Computed values

wurtzite cadmium selenide was studied in DFT-HSE06 (remark: the highest polar mode's), where its zone-center TO phonon frequency equals 164 cm⁻¹. In experiments on it, the zone-centre TO phonon is 172 cm⁻¹ (wurtzite, E1 (E perpendicular to c)). PrB6 (Pm-3m) was studied in vdW-DF3-opt2, where its V/N equals 10.1 Å^3/atom. In the lab, PrB6 (Pm-3m) shows a volume of 10.00 Å³/atom (diffraction). GdIn₃ (Pm3̄m) was studied in AM05, where its heat of formation equals -0.49 eV atom⁻¹. B1 sodium iodide was studied in revPBE, where its frequency of the highest optical mode at Γ with LO–TO splitting equals 155 cm⁻¹ and its Γ-point LO phonon wavenumber equals 155 cm⁻¹. In the lab, it shows a zone-centre LO phonon of 182 cm⁻¹. Within DFT-HSE06, vanadyl molybdate (VMoO₅) (P4/n) is found to have a heat of formation of -2.22 eV atom⁻¹. BaFe12O19 (P63/mmc) was studied in HSE06+D3 (remark: D3 may have made this false), where its magnetic moment equals 0.62 μ_B/atom. Experimentally, it has a saturation moment per atom of 0.625 μB (M-type hexaferrite, magnetoplumbite). cadmium antimonide (CdSb) (Pbca) was studied in AM05, where its G_iso equals 19.5 GPa, its isotropic Young's modulus equals 51.1 GPa, its effective isotropic Poisson ratio equals 0.309, its stiffness matrix element C11 equals 66.7 GPa, its stiffness matrix element C12 equals 34.0 GPa and its stiffness matrix element C13 equals 28.1 GPa. calcite-type ferric borate was studied in revPBE+D3 (remark: D3 may have made this false; in its own antiferromagnetic order), where its magnetic moment equals 0.00 μ_B/atom. CsTmCdTe3 (Cmcm) was studied in HSE06, corrected for spin-orbit coupling (remark: 4f levels left out), where its calculated E_g equals 2.01 eV. In experiments on it, the band gap is 2.01 eV (orthorhombic). Within SCAN, thorium oxysulfide (ThOS) (P4/nmm) is found to have a lattice parameter a of 3.970 Å and a lattice parameter c of 6.756 Å. Measurements on it find a = 3.963, c = 6.746 Å (PbFCl type). molybdenum oxydichloride (MoOCl₂) (C2/m) was studied in r²SCAN+D4, where its heat of formation equals -1.56 eV atom⁻¹. Experiment gives it a formation enthalpy of -126 kcal/mol (298 K). Within HSE06, corrected for spin-orbit coupling, Ba₃Bi₂TeO₉ (P3̄c1) is found to have a heat of formation of -1.84 eV atom⁻¹. calcium iodide (CaI₂) (P3̄m1) was studied in r²SCAN+rVV10, corrected for spin-orbit coupling, where its calculated E_g equals 3.62 eV. Experimentally, it has a band gap of 6.0 eV. geikielite (MgTiO3) (R-3) was studied in r²SCAN+D3, where its lattice parameter a equals 5.038 Å and its lattice parameter c equals 13.812 Å. Experimentally, it has a = 5.054, c = 13.898 Å (ilmenite, ceramic, hexagonal setting, X-ray diffraction). indium monotelluride (InTe) (Fm3̄m) was studied in rVV10 (remark: the same as its TO mode, since it is a metal in this method), where its Γ-point LO phonon wavenumber equals 75.4 cm⁻¹. β-tungsten oxide (W₁₀O₂₉) was studied in revPBE+D3 (remark: D3 may have made this false), where its heat of formation equals -2.01 eV atom⁻¹. As measured, it has a formation enthalpy of -16200 kJ/mol for W20O58 (monoclinic). Within optB88-vdW, MnNi (P4/mmm) is found to have a V/N of 11.6 Å^3/atom. When it is measured, the volume is 11.89 Å³/atom (diffraction). ThCr2Si2-type BaPd₂As₂ was studied in vdW-DF2, where its heat of formation equals -0.69 eV atom⁻¹. Within PBE0, diiron arsenide (Fe₂As) (P4/nmm) is found to have a lattice parameter a of 3.742 Å and a lattice parameter c of 6.129 Å. As measured, it has a = 3.628, c = 5.978 Å (295 K, powder X-ray diffraction). Rh₂TiSn (I4/mmm) was studied in r²SCAN0, where its V/N equals 15.2 Å^3/atom. Cr3Si (Pm-3n) was studied in OFR2, where its heat of formation equals -0.29 eV atom⁻¹. Experimentally, it has a formation enthalpy of -30 kcal/mol (298 K). LuCo₃B₂ (P6/mmm) was studied in DFT-PBEsol, where its heat of formation equals -0.59 eV atom⁻¹. Within r²SCAN+D4, nickel(II) sulfate (NiSO₄) (Cmcm) is found to have a V/N of 10.5 Å^3/atom. In the lab, it shows a volume of 10.68 Å³/atom (diffraction). beta-yttrium trifluoride was studied in SCAN, where its V/N equals 11.9 Å^3/atom. Experiment gives it a volume of 11.96 Å³/atom (diffraction). Within optB86b-vdW, TmAu₃ (Pmmn) is found to have a heat of formation of -0.77 eV atom⁻¹. Within r²SCANh, L12 LiAl₃ is found to have a heat of formation of -0.09 eV atom⁻¹. Within HSE06+D3, BaLa₂In₂Se₇ (Pbam) is found to have a V/N of 26.3 Å^3/atom. sodium lutetium sulfide (NaLuS₂) (R3̄m) was studied in r²SCAN+rVV10, where its binding energy per atom relative to free atoms equals 5.09 eV atom⁻¹. Within r²SCAN, corrected for spin-orbit coupling, M'-type yttrium tantalate is found to have a heat of formation of -3.56 eV atom⁻¹. In experiments on it, the formation enthalpy is -2067 kJ/mol (M' monoclinic, powder, 298 K, oxide melt solution calorimetry with literature oxide enthalpies). potassium hydroxide (KOH) (P2₁/c) was studied in DFT-PBEsol, where its calculated min. direct gap equals 3.91 eV. inverse Heusler Fe₂CoGa was studied in DFT-PBEsol, where its heat of formation equals -0.15 eV atom⁻¹. Within PBE0, rubidium hexafluorozirconate (Rb₂ZrF₆) (P3̄m1) is found to have a calculated E_g of 10.00 eV.